Calculated properties

crystal, space group, system, measured, theory, remark, calculated band gap [eV]
LaYbAl2O6, P-3m1, -, -, PBEsol, 4f levels left out, 3.4
ordered AlP0.25As0.75, "I-42m, no. 121", -, -, PBE0, -, 2.8
CuHfF6, "P-1, no. 2", +4.5% [100]/[010] shear strain, -, PBEsol, -, 0.0
CsCl-type CsBr, Pm-3m, -, band gap = 7.3 eV, GW (G₀W₀@PBE), -, 6.9
TiTa2NbC4, "Cm, no. 8", (010) plane strained biaxially by +1.5%, -, PBEsol, -, 0.0
ordered Hf0.5Zr0.5NbO4, "Amm2, no. 38", -, -, PBEsol, -, 0.0
ordered ZnSn0.5Ge0.5N2, "Pc, no. 7", "+1.5% strain along [001], no Poisson relaxation", -, HSE06@PBE, -, 1.8
Cu8O3S, "P-42m, no. 111", -, -, PBEsol0, -, 2.7
In4Te2SeS, P3m1, -, -, PBE+D3(BJ), doubtful: the gap is so narrow that the bands may be crossed or inverted, 0.1
AgLaI4, "Pmc21, no. 26", -, -, HSE06@PBE, -, 2.9
marcasite-type ruthenium diantimonide, -, (001) plane strained biaxially by +1.2%, "unstrained RuSb2 (Pnnm): band gap = 0.3 eV (powder, 300 K, thermal activation of conductivity)", B3LYP, -, 1.1
beta-gallium(III) oxide, -, (001) plane strained biaxially by +3%, "unstrained Ga2O3 (monoclinic, C2/m): band gap = 4.9 eV", HSE06@PBE, -, 3.1